Calculated properties

Sc2RuPt [P4/mmm], biaxially strained by +1% in the (100) plane / HSE / lowest optical phonon at the zone centre (negative if imaginary) 126.8 cm⁻¹
HfCoP [P-62m] / LDA / density of states within about 0.2 eV of the Fermi level 0.585 states/eV per atom
SnPb2O4 [P1] / r2SCAN+rVV10 / lattice constant a 5.064 Å / lattice constant b 5.842 Å / lattice constant c 8.378 Å / density 8.053 g/cm³ / mean distance to the nearest neighbour 2.104 Å
TaNb2Au3 [P4/mmm], lattice parameters set to TaNb2Rh3 values / SG4 / density of states within about 0.2 eV of the Fermi level 0.638 states/eV per atom
CdZnSnSe4 [I-4] / SCAN+rVV10 / formation energy -0.55 eV per atom
BaMg3La2 [P4/mmm], -4.5% [110] uniaxial strain, lateral dimensions fixed / r²SCAN / mean distance to the nearest neighbour 3.406 Å / shortest distance from Mg to its first shell of neighbours 3.343 Å / longest distance from Mg to its first shell of neighbours 3.981 Å
TlIn3H4O4 [P1] / HSE06+D3(BJ) / formation energy -0.61 eV per atom
SrNiSO6 [P312] / GGA-PBEsol / lowest optical phonon at the zone centre (negative if imaginary) 129.9 cm⁻¹
WRh [Pmma], biaxially strained by +2.4% in the (010) plane / HISS (remark: without LO-TO splitting) / highest zone-center phonon frequency 198 cm⁻¹
Pd5Ge [R32] / r²SCAN / density 11.31 g/cm³ / mean distance to the nearest neighbour 2.732 Å / lattice constant a 4.745 Å / lattice constant c 13.66 Å / mean distance from the Ge site to its 12 nearest neighbours 2.754 Å
CuAg7Ge [Imm2] / r²SCAN / density 9.860 g/cm³ / mean distance to the nearest neighbour 2.803 Å / lattice constant a 4.052 Å / lattice constant b 8.628 Å / lattice constant c 8.587 Å / mean distance from Cu to its 12 nearest neighbours 2.832 Å
AgAlSnTe4 [I-4] / LDA / hole mass (harmonic mean over directions) 0.197 m_e
LaPtAsO6 [P312], lattice parameters set to LaPtSbO6 values / LDA / static dielectric constant 16.8
zinc-blende ZnS, biaxially strained by -3% in the (111) plane / TASK / theoretical band gap 3.85 eV [experiment: unstrained ZnS (F-43m): band gap = 3.7 eV (295 K, optical transmission)]
SnSi3O8 [P2/m] / GGA-PBEsol / bulk modulus 264 GPa
ordered PtSe1.5Te0.5 [P3m1] / vdW-DF-cx / formation energy -0.37 eV per atom
Au10ZnAg [C2/m] / r²SCAN / density of states within about 0.4 eV of the Fermi level 0.269 states/eV per atom / highest zone-centre vibration of the computed cell 155.7 cm⁻¹ / energy of mixing from Au5Ag and Au5Zn in the Cmmm structure -0.445 meV/atom
Li3Te [Pm-3m] / optB86b-vdW / density of states within about 0.2 eV of the Fermi level 0.170 states/eV per atom
Sr6Ag3AlSn2 [C2], uniaxial strain ε = -1% along [001] / AM05 / density of states within about 0.4 eV of the Fermi level 0.696 states/eV per atom
ordered Mg0.75Hg0.25O [C2/m] / MACE-MPA-0 (machine-learned potential) / bulk modulus 128 GPa
NbZr2Zn3 [P4/mmm] / HSE / density of states within about 0.4 eV of the Fermi level 0.435 states/eV per atom / highest zone-centre vibration of the computed cell 238.6 cm⁻¹
ordered Sc0.5Ga0.5N [P3m1], uniaxial strain ε = -3% along [1-100] / GGA-PBEsol / lowest optical phonon at the zone centre (negative if imaginary) 137.5 cm⁻¹
Mg5Se2STe2 [Cm] / PBEsol+D3 (remark: doubtful: it includes the strain energy of another functional's geometry) / energy of mixing from Mg5Se3Te2 and Mg5S3Te2 in the Imm2 structure 1.267 meV/atom
Sr3NF3 [Pm-3m] / PET-MAD-S 1.6 (machine-learned potential) / volume 19.5 Å³ per atom